Computed values

At the DFT-PBE level, zero-dimensional perovskite Cs4PbBr6 [R-3c] (remark: without LO-TO splitting) shows a highest Γ-point phonon frequency of 115 cm⁻¹. Experiment gives Cs4PbBr6 (R-3c) a highest zone-centre phonon of 126 cm⁻¹ (film, Raman spectroscopy).
According to HSE06+D3, ZrSiS (zirconium silicon sulfide) [P4/nmm, #129] (remark: without LO-TO splitting) has a highest Γ-point phonon frequency of 372 cm⁻¹. As measured, it has a highest zone-centre phonon of 347 cm⁻¹ (tetragonal PbFCl-type, single crystal, 300 K, Raman spectroscopy).
At the DFT-PBEsol level, AlSb (aluminum antimonide) (remark: without LO-TO splitting) shows a highest Γ-point phonon frequency of 311 cm⁻¹. In the lab, it shows a highest zone-centre phonon of 319 cm⁻¹ (infrared reststrahlen reflectivity).
According to r2SCAN, harmonic, pyrochlore lanthanum hafnate (remark: without LO-TO splitting) has a highest Γ-point phonon frequency of 756 cm⁻¹. Experimentally, La2Hf2O7 (Fd-3m) has a highest zone-centre phonon of 755 cm⁻¹ (pyrochlore, powder, highest Raman-active mode, F2g, Raman spectroscopy).
At the HSEsol level, Ruddlesden-Popper strontium orthotitanate (remark: without LO-TO splitting) shows a highest Γ-point phonon frequency of 590 cm⁻¹. When it is measured, the highest zone-centre phonon is 578 cm⁻¹ (powder, Raman).
At the DFT-r2SCAN level, tiemannite (mercury selenide) (remark: without LO-TO splitting) shows a highest Γ-point phonon frequency of 115 cm⁻¹. Experimentally, it has a highest zone-centre phonon of 133 cm⁻¹ (90 K, Raman scattering).
At the r2SCAN+D3 level, 3C-silicon carbide (remark: without LO-TO splitting) shows a highest Γ-point phonon frequency of 807 cm⁻¹. Measurements on it find a highest zone-centre phonon of 797.5 cm⁻¹ (3C (zinc blende), 292 K, FTIR reflectance).
According to optB86b-vdW, perovskite neodymium gallate (remark: without LO-TO splitting) has a highest Γ-point phonon frequency of 660 cm⁻¹.